crystal; symmetry; system; lab value; functional; remark; result
Li5Se; P-62m; -; -; PBEsol; -; formation energy per atom -0.45 eV/atom
CdZn3Te2Se2; Amm2; -; -; PBEsol; -; average electron effective mass 0.07 mₑ
AgHg2InSe3S; Cm; -; -; r2SCAN; -; lowest Γ-point phonon frequency excluding acoustic modes (imaginary reported as negative) 20.43 cm-1
ordered AgCl0.75Br0.25; I-42m, No. 121; -; -; MACE-MPA-0 (machine-learned potential); -; "isotropic shear modulus μ (Hill approximation) 3.07 GPa; Young's modulus (Voigt–Reuss–Hill average) 8.90 GPa; stiffness matrix element C11 31.99 GPa; stiffness matrix element C12 29.92 GPa; stiffness matrix element C13 30.11 GPa; stiffness matrix element C33 32.45 GPa"
Zn3AgCu2; P4/mmm, No. 123; -; -; HSE06; doubtful: it relaxed to a cell whose proportions differ from the given one's by over 8%; formation energy per atom -0.10 eV/atom
ScAlNb2O8; P2; -; -; LDA; -; hole conductivity effective mass (directional harmonic mean) 1.869 mₑ
Ta2WSiC4; P3m1, No. 156; +1.6% biaxial strain in the (0001) plane; -; r2SCAN; -; lowest Γ-point phonon frequency excluding acoustic modes (imaginary reported as negative) 59.44 cm-1
Mn4FeGa; C2/m; -; -; PBEsol; doubtful; "unit-cell parameter a 7.930 Å; b-axis lattice constant 3.580 Å; c lattice constant 5.010 Å; density 8.541 g cm⁻³; mean nearest-neighbour (NN) spacing 2.435 Å; mean interatomic distance between iron and its 12 nearest neighbouring atoms 2.488 Å"
MnPd2PtO6; Cmmm, No. 65; +1.5% biaxial strain in the (001) plane; -; HSE06; -; "density of states within about 0.2 eV of the Fermi energy 0.024 states/eV per atom; spin polarization near the Fermi level 6.85 %; largest local spin magnetic moment μ_spin 4.461 μ_B; strain-induced change in total energy 6.442 meV per atom; mean in-plane normal stress in the tension-positive convention 6.117 GPa"
Ti2Cr; Cmcm, No. 63; -1% biaxial strain in the (001) plane; -; PBEsol; -; lowest Γ-point phonon frequency excluding acoustic modes (imaginary reported as negative) 114.5 cm-1
GaAlSe3; R32, No. 155; -; -; rMGGAC; -; calculated bandgap energy 1.66 eV
HfPt; P4/nmm, No. 129; -; HfPt (Cmcm): formation enthalpy -1.171 eV/atom (experimental value quoted from Gachon et al.); MACE-MPA-0 (machine-learned potential); -; formation energy per atom -0.98 eV/atom